DFT results

Formula & Space group & Case & Theory & Remark & Result & experiment \\
\hline
rhombohedral LaCuO$_{3}$ & - & -0.5% biaxial strain in the (0001) plane & DFT (r2SCAN) & - & volume 11.4 Å³ per atom & unstrained LaCuO3 (R-3c): volume 11.54 Å³/atom (diffraction) \\
NbNiSi & Imma & - & BEEF-vdW & - & formation energy -0.64 eV per atom & - \\
Ti$_{2}$MnFeNi$_{2}$Al$_{2}$ & P$\bar{4}$m2 & - & MACE-MPA-0 (machine-learned potential) & without LO-TO splitting & highest zone-center phonon frequency 322 cm⁻¹ & - \\
FeCo$_{4}$Zn$_{2}$Sn & P4/mmm & - & MACE-MPA-0 (machine-learned potential) & - & formation energy 0.00 eV per atom & - \\
Ti$_{2}$TaMn$_{3}$ & P4/mmm & - & MACE-MPA-0 (machine-learned potential) & - & volume 13.6 Å³ per atom & - \\
Fe$_{4}$Pt$_{3}$Pd & C2/m & - & DFT-PBEsol & - & net magnetic moment 1.61 μB per atom & - \\
Au3InSb2 & Cmcm & - & SCAN & - & volume 22.6 Å³ per atom & - \\
ordered W$_{0.125}$Mo$_{0.875}$ & Fm$\bar{3}$m & - & BEEF-vdW & - & volume 16.2 Å³ per atom & - \\
SrHfSe$_{3}$ (strontium hafnium selenide) & I4/mcm & - & DFT (LDA) & - & volume 25.3 Å³ per atom & - \\
C$_{4}$H$_{6}$S$_{2}$ & Fdd2 & - & r²SCAN+D3(BJ) & - & density 1.315 g/cm³; mean distance to the nearest neighbour 1.194 Å; lattice constant b 34.37 Å; lattice constant c 5.086 Å; mean distance from the S site to its first shell of neighbours 1.345 Å & - \\
Fe$_{5}$In & P$\bar{3}$m1 & - & MS-PBEl & - & density of states within about 0.2 eV of the Fermi level 0.524 states/eV per atom; spin polarisation near the Fermi level -21.73 %; largest spin moment on one atom 2.694 μB & - \\
GeClF$_{3}$ & Cmc2$_{1}$ & at 4 GPa & MACE-MPA-0+D3(BJ) (machine-learned potential) & - & volume 16.2 Å³ per atom & - \\
La$_{3}$Li$_{2}$Ga$_{2}$ & C2/m & on the lattice of La3Cu2Ga2 & DFT-PBEsol & - & calculated band gap 0.00 eV & - \\
Bi$_{2}$WO$_{6}$ (BWO) & C2/m & -3% biaxial strain in the (100) plane, other dimensions held & DFT (r2SCAN) & - & energy relative to the unstrained cell 31.15 meV/atom; mean in-plane stress, positive in tension -12.33 GPa & - \\
WRu8 & I4/mmm & - & DFT-PBEsol & - & density of states within about 0.2 eV of the Fermi level 1.061 states/eV per atom & - \\
InSb (indium(III) antimonide) & Pmna & +3% uniaxial strain along [001] & hybrid DFT (HSE06) & - & density of states within about 0.4 eV of the Fermi level 0.472 states/eV per atom; uniaxial stress, positive in tension 2.262 GPa & - \\
Pb2Lu2ZnW2O12 & R-3 & - & DFT-PBEsol & - & hole mass (harmonic mean over directions) 0.966 m_e & - \\
ordered In$_{0.5}$Al$_{0.5}$As & P3m1 & -3% biaxial strain in the (11-20) plane & PET-OMAD-S (machine-learned potential) & without LO-TO splitting & highest zone-center phonon frequency 356 cm⁻¹ & - \\
Fe$_{6}$InSb & P4/mmm & +1.2% biaxial strain in the (001) plane & DFT-PBEsol & - & strain normal to the (001) plane -1.654 % & - \\
Fe$_{2}$Co$_{7}$Pt$_{3}$ & Cm & - & DFT (r2SCAN) & doubtful: it relaxed to a cell whose proportions differ from the given one's by over 8% & volume 12.3 Å³ per atom & - \\
Cs$_{2}$CrClBr$_{5}$ & I4mm & - & vdW-DF-cx & - & volume 31.1 Å³ per atom & - \\
BaVSe$_{2}$H & P4/mmm & - & N12 & not the ground state; doubtful: it includes the strain energy of another functional's geometry & formation energy -0.73 eV per atom & - \\
Li12As2BiP & Imm2 & -3.6% uniaxial strain along [010], other dimensions held & PBEsol+D3(BJ) & doubtful & hole mass (harmonic mean over directions) 0.415 m_e & - \\
Y$_{2}$Mn$_{2}$Ga$_{2}$B & C2/m & -1% biaxial strain in the (100) plane & DFT (r2SCAN) & - & calculated band gap 0.00 eV & - \\